Computed values

| crystal | space group | case | theory | V/N [Å3/atom] | expt. |
|---|---|---|---|---|---|
| Mg2HgO3 | C2/m | - | r2SCAN+rVV10 | 11.6 | - |
| tantalum selenide Ta2Se | P4/nmm | spin-unpolarized | r2SCAN+rVV10 | 18.9 | Ta2Se (P4/nmm): volume 18.67 Å³/atom (diffraction) |
| NaBaAlWO6 | P1 | - | DFT-r2SCAN | 13.6 | - |
| CoV3W2Te12 | P3m1 | - | DFT-r2SCAN | 26.6 | - |
| Ag4NiTe4 | P-1 | - | r2SCAN+rVV10 | 22.6 | - |
| copper cadmium oxide CuCd2O3 | C2/c | - | r2SCAN+U | 12.2 | - |
| AlGe3N5 | P21 | - | DFT-HSE06 | 12.2 | - |
| V7Mn5C4 | P4/mmm | - | DFT-PBEsol | 10.2 | - |